Simulation summary

Formula & Symmetry & Case & observed & Functional & Remark & Result \\
\hline
Al$_3$GaN$_2$P$_2$ & Pm & germanium atom occupying a phosphorus lattice site (next to 2 Al and 2 Ga), substituted fraction x = 1/8 & - & PBE & doubtful & total spin moment m$_s$ of the cell 0.331 μB; highest spin moment of any atom 0.065 μB \\
hexagonal Na$_3$P & P6$_3$/mmc & selenium atom occupying a phosphorus lattice site, substituted fraction x = 1/6 & - & PBE & - & cell parameter a 5.003 Å; lattice constant c 8.977 Å; ⟨d$_{NN}$⟩ (dopant site, 11-fold coordination) 3.187 Å; change in average atomic volume 3.303 % \\
PtSi & - & (100) film, roughly 11 Å in thickness, outermost Si sites occupied by Ge & - & PW91 & - & work function Φ 4.79 eV \\
zincblende GaN & - & (110)-oriented surface, 4.9 Å thick layer & bulk GaN (cubic, F-43m): band gap = 3.3 eV & PBEsol & - & theoretical min. direct gap 1.742 eV \\
CuIn$_4$ & Ccce & (110)-oriented surface, 11.0 Å thick layer & - & LDA & doubtful: it includes the strain energy of another functional's geometry & surface energy σ 0.71 J/m2 \\
In7GaAs8 & Pmm2 & Se substituting for As (site 5 of 6), 1 in 16 & - & MACE-MPA-0+D3(BJ) (machine-learned potential) & - & substitutional energy -0.15 eV \\
HfTiS4 & Pc & (010) surface, 12.4 Å film & - & revPBE & - & theoretical E$_{gap}$ 1.01 eV \\
FeSe & - & (10-10) film, roughly 10 Å in thickness, outermost Se sites occupied by Te & - & PBEsol & - & work function Φ 4.61 eV \\
GeO$_6$Si$_2$ & C2 & neutral silicon-on-germanium antisite defect, cell size N$_{atoms}$ = 36 & - & PBE & - & average outward breathing displacement of the defect's nearest neighbours -0.124 Å; largest host-atom relaxation distance 0.167 Å \\
Al$_5$As$_4$P & R3m & (11-20)-oriented surface, 6.0 Å thick layer & - & HSE03 & - & electron affinity (EA) 4.97 eV \\
HfO$_2$ & P4$_2$/nmc & indium atom occupying a hafnium lattice site, substituted fraction x = 1/8 & - & PBE & doubtful & total spin moment m$_s$ of the cell 0.939 μB \\
WMoN2 & Pmm2 & neutral Mo vacancy, 32-atom cell, from the pure elements & - & r2SCAN & doubtful: it includes the strain energy of another functional's geometry & E$_f$ -1.51 eV \\
A15 GeNb$_3$ & - & arsenic atom occupying a germanium lattice site, substituted fraction x = 1/8 & - & LDA & doubtful: the average over energy may be far from the value at the Fermi level itself, and can even change the other way & N(E) within ~0.4 eV of E$_F$ 0.982 states/eV per atom \\
FeB-type SiTi & Pnma & - & - & AM05 & - & N(E) within ~0.2 eV of E$_F$ 0.315 states/eV per atom \\
hcp Cu & - & (0001)-oriented surface, 12.6 Å thick layer & Cu (Fm-3m): work function = 4.46 eV (mean of literature values, contact potential) & r2SCAN & - & work function Φ 4.80 eV \\
Al$_4$As$_5$Ga & Imm2 & (100)-oriented surface, 8.0 Å thick layer & - & HSE06@PBE & - & theoretical min. direct gap 1.780 eV \\
GaBNP & R3m & (11-20) surface, 4.8 Å film & - & PBE & - & surface energy σ 1.27 J/m2 \\
rhombohedral Bi & R-3m & (11-20)-oriented surface, 13.7 Å thick layer & Bi (A7, R-3m): work function = 4.36 eV (photoelectric) & PBE & - & work function Φ 4.05 eV \\
Mo$_2$SSe$_7$W$_2$ & Cm & neutral lithium in an interstitial position, cell size N$_{atoms}$ = 24 & - & r2SCAN+D3(BJ) & - & theoretical largest E$_g$ near the Fermi energy 0.895 eV; theoretical E$_{LUMO}$ − E$_{HOMO}$ 0.000 eV \\
Pt$_4$S$_4$Se$_3$Te & - & sheet & - & optB88-vdW & doubtful & E$_{vac}$ − E$_{VBM}$ 6.46 eV \\
Cd$_3$SSe$_2$ & P-3m1 & - & - & MS2 & doubtful: the average over energy may be far from the value at the Fermi level itself, and can even change the other way & N(E) within ~0.4 eV of E$_F$ 0.213 states/eV per atom \\
SbScSeTe$_2$ & R3m & sheet, 2-layer & - & LDA & - & energy of cleavage 0.33 J/m2 \\
chalcopyrite As$_2$MgSn & - & (110)-oriented surface, 6.5 Å thick layer & - & PBEsol+D3(BJ) & - & E$_{vac}$ − E$_{VBM}$ 5.08 eV \\
Ga$_2$SeTe & P6$_3$mc & sheet, 3-layer & GaTe0.5Se0.5 (alloy, monoclinic, C2/m): band gap = 1.8 eV (nanostructure, photoluminescence) & r2SCAN+D3(BJ) & - & theoretical min. direct gap 1.006 eV \\
GaAl3As2SbP & Pm & neutral Al vacancy (next to 3 As and 1 Sb), 32-atom cell & - & PBE0 & - & theoretical E$_{LUMO}$ − E$_{HOMO}$ 0.000 eV; highest spin moment of any atom 0.111 μB \\
AlB2-type B$_2$Zr & P6/mmm & (11-20)-oriented surface, 7.8 Å thick layer & - & PBE & doubtful: it includes the strain energy of another functional's geometry & surface energy σ 3.41 J/m2 \\
1T-HfS2 & P-3m1 & sheet, 1 layer & - & LDA & - & electron affinity (EA) 5.43 eV \\
AlI$_2$Pd$_5$ & I4/mmm & sheet, 2-layer & - & vdW-DF-cx & - & work function Φ 4.55 eV \\
HfO$_4$Ti & Pmc2$_1$ & - & HfO4Ti (columbite-type (alpha-PbO2), disordered cations, Pbcn): bulk modulus = 147 GPa (ceramic, 300 K, high-pressure x-ray diffraction) & MACE-MPA-0+D3(BJ) (machine-learned potential) & - & K$_0$ 89 GPa \\
GaInSe$_2$ & P-3m1 & sheet, 3-layer & - & PBE+D3(BJ) & - & energy of cleavage 0.30 J/m2 \\
ε-FeSi-type NiSi & - & (110)-oriented surface, 9.6 Å thick layer & bulk NiSi (Pnma): band gap = 0 eV (a metal, no gap) & PBE & - & theoretical E$_{gap}$ 0.00 eV \\
Ge$_2$MoSi$_4$W$_2$ & Cm & aluminum atom occupying a germanium lattice site (next to 1 Mo, 5 Si and 4 W), substituted fraction x = 1/6 & - & PBE & - & substitutional energy -0.63 eV \\